Formula & Symmetry & System & observed & Theory & Remark & Result \\
\hline
Hf$_3$FeRh$_2$ intermetallic & P4/mmm, no. 123 & +1.2% biaxial strain parallel to (001) & - & AM05 & - & density of states within about 0.2 eV of the Fermi level 0.768 states/eV per atom; spin polarisation near the Fermi level 19.62 %; largest spin moment on one atom 0.936 μB \\
niobium sulfide NbS$_2$ & P4$_2$/mnm, no. 136 & - & NbS2 (phase not stated): band gap 0 eV (a metal, no gap) & rSCAN & - & theoretical band gap 0.00 eV \\
strontium chromium selenide SrCr$_4$Se$_8$ & R$\bar{3}$m, no. 166 & in the ferromagnetic phase & - & hybrid DFT (HSE06) & - & theoretical band gap 0.00 eV \\
Mg$_5$Pd$_3$ intermetallic & Cmmm, no. 65 & - & - & BEEF-vdW & doubtful: it includes the strain energy of another functional's geometry & energy of formation -0.53 eV per atom \\
BaMg$_2$Si$_2$O$_7$ & C2/c, no. 15 & +1% [100] uniaxial strain & - & DFT-PBEsol & - & static permittivity 10.2 \\
CaIn$_2$GeO$_6$ & R3, no. 146 & R3 ordered phase, 80% dissimilar pairs & - & r2SCAN-L & doubtful: it includes the strain energy of another functional's geometry & energy relative to the R-3 order with 40% unlike pairs -28.92 meV/atom \\
calcium niobium nitride Ca$_2$NbN$_3$ & C2/c, no. 15 & -1% biaxial strain parallel to (010) & - & DFT-PBEsol & - & volume 15.1 Å³ per atom \\
thallium chromium fluoride TlCrF$_6$ & R$\bar{3}$, no. 148 & +0.75% biaxial strain parallel to (0001) & - & DFT (LDA) & - & net moment 0.38 μB per atom \\
Sr2NiO3F & P4/nmm & - & - & PET-OMat-S (machine-learned potential) & - & lowest optical phonon at the zone centre (negative if imaginary) 55.48 cm⁻¹ \\
ordered Si$_{0.5}$Ge$_{0.1}$Sn$_{0.4}$ & R3m, no. 160 & +0.5% biaxial strain parallel to (10$\bar{1}$0) & - & LAK & - & theoretical band gap 0.21 eV \\
C$_{18}$H$_{16}$Cl$_2$N$_4$O$_2$S$_2$ & P$\bar{1}$, no. 2 & - & - & r2SCAN+D3(BJ) & doubtful & mean electron mass 2.56 electron masses \\
wurtzite LiBr & - & - & LiBr (Fm-3m): refractive index 1.784 (at 589.3 nm); LiBr (NaCl structure, Fm-3m): electronic permittivity 3.16 (290 K) & DFT (LDA) & - & lowest optical phonon at the zone centre (negative if imaginary) 42.34 cm⁻¹; mean electronic relative permittivity 2.953; long-wavelength refractive index (mean over directions) 1.718; birefringence (extraordinary less ordinary index) 0.013 \\
CoPtCu2Al4 & P4mm & - & - & DFT (r2SCAN) & doubtful: it relaxed to a cell whose proportions differ from the given one's by over 8% & longitudinal speed of sound in a polycrystal 5.523 km/s; transverse speed of sound in a polycrystal 2.778 km/s; elastic Debye temperature 394.9 K \\
FeB-type TiB & - & +2.4% biaxial strain parallel to (010) & unstrained TiB (Pnma): volume 10.67 Å³/atom (diffraction) & DFT-PBEsol & - & volume 10.8 Å³ per atom \\
NaEuAg$_2$Cu$_2$Ge$_4$ & C222, no. 21 & - & - & HSEsol & doubtful & spin polarisation near the Fermi level 1.55 % \\
Sc$_4$RhCo$_3$ intermetallic & P4/mmm, no. 123 & - & - & SevenNet-l3i5 (machine-learned potential) & - & lowest optical phonon at the zone centre (negative if imaginary) 46.88 cm⁻¹ \\